Computed values

crystal & space group & case & theory & remark & formation energy from the elements [eV per atom] & experimental value \\
\hline
monoclinic Tl$_2$ZnI$_3$Cl & P2$_1$ & - & DFT-PBE & - & -0.86 & - \\
WMoSe4 & Pmma & - & DFT (LDA) & doubtful: it includes the strain energy of another functional's geometry & -0.66 & - \\
triclinic Cd$_3$HgZnTe$_5$ & P1 & - & DFT-PBEsol & - & -0.33 & - \\
orthorhombic Al$_4$P$_3$As & Amm2 & - & TPSS & doubtful: it includes the strain energy of another functional's geometry & -0.60 & - \\
triclinic Ta$_4$Nb$_2$C$_2$N & P1 & - & DFT-PBE & doubtful: it includes the strain energy of another functional's geometry & -0.76 & - \\
rhombohedral SnGeSTe & R3m & - & PET-MAD-S 1.6 (machine-learned potential) & doubtful: it relaxed to a cell whose proportions differ from the given one's by over 8% & -0.22 & - \\
Cr2Cl3Br3 & R3 & - & rev-vdW-DF2 & - & -1.15 & - \\
Ta4Co2N & Fd-3m & - & DFT-PBE & - & -0.56 & - \\
tetragonal Na$_2$TaNbO$_6$ & P4/m & - & DFT (LDA) & - & -2.97 & - \\
rhombohedral Co$_4$Ag$_3$Pd & R$\bar{3}$m & - & DFT-PBEsol & - & 0.37 & - \\
orthorhombic HfTiSi$_4$ & Amm2 & - & DFT (LDA) & doubtful: it includes the strain energy of another functional's geometry & -0.64 & - \\
monoclinic NaLi$_3$V$_4$O$_{12}$ & C2 & - & WC & doubtful: it includes the strain energy of another functional's geometry & -2.32 & - \\
orthorhombic TaW & Cmm2 & - & DFT (LDA) & doubtful: it includes the strain energy of another functional's geometry & -0.06 & - \\
Ge2N2O & Cmc21 & - & DFT (LDA) & doubtful: it includes the strain energy of another functional's geometry & -0.78 & - \\
monoclinic PbSiO$_3$ & Cm & - & DFT (LDA) & - & -2.13 & PbSiO3 (alamosite, P2/c): formation enthalpy -1144.9 kJ/mol, or -2.3732 eV/atom (298.15 K) \\
orthorhombic TiNb$_2$C$_3$ & Immm & - & SevenNet-0 (machine-learned potential) & - & -0.68 & - \\
orthorhombic TiMoSi & Ima2 & - & DFT-PBE & - & -0.56 & - \\
1T-SnSe$_2$ & P$\bar{3}$m1 & - & SevenNet-l3i5+D3(BJ) (machine-learned potential) & - & -0.37 & formation enthalpy -125 kJ/mol (298 K) \\
BiSbSTe2 & R3m & - & DFT (LDA) & doubtful: it includes the strain energy of another functional's geometry & -0.21 & - \\
W5S6Se4 & Cm & - & DFT (LDA) & doubtful: it includes the strain energy of another functional's geometry & -0.85 & - \\
cubic MgZn$_3$S$_4$ & P$\bar{4}$3m & - & DFT-r2SCAN & - & -1.14 & - \\
orthorhombic Ti$_3$Co$_2$PdGe$_3$ & Amm2 & - & DFT-PBEsol & - & -0.68 & - \\
orthorhombic Ti$_3$NbN$_4$ & Cmmm & - & DFT-PBEsol & - & -1.77 & - \\
wurtzite InN & P63mc & - & DFT-PBEsol & doubtful: it includes the strain energy of another functional's geometry & -0.02 & formation enthalpy -17.6 kJ/mol (wurtzite, 298 K) \\
high quartz (SiO$_2$) & - & - & SevenNet-l3i5+D3(BJ) (machine-learned potential) & - & -2.81 & SiO2 (P3121): formation enthalpy -910.9 kJ/mol, or -3.147 eV/atom (298 K, Kubaschewski thermochemical tables) \\
orthorhombic TaNb$_2$CN$_2$ & Imm2 & - & DFT-PBE & - & -0.88 & - \\
In$_5$GaTe$_2$Se$_4$ & - & nanosheet & PET-OMat-S (machine-learned potential) & - & -0.46 & - \\
orthorhombic BN & Fmm2 & - & MACE-MPA-0 (machine-learned potential) & doubtful: it includes the strain energy of another functional's geometry & -1.33 & BN (hexagonal, P63/mmc): formation enthalpy -60.2 kcal/mol (298 K, fluorine combustion calorimetry) \\
Al$_6$Te$_3$Se$_2$S & - & nanosheet & DFT-r2SCAN & - & -0.62 & - \\
bixbyite Ga$_2$O$_3$ & - & - & DFT-r2SCAN & - & -2.05 & Ga2O3 (C2/m): formation enthalpy -1105 kJ/mol \\
cubic Mg$_4$SnPbO$_8$ & F$\bar{4}$3m & - & DFT (LDA) & - & -2.29 & - \\
trigonal SrZn$_2$Sb$_2$ & P$\bar{3}$m1 & - & DFT-PBE & - & -0.48 & - \\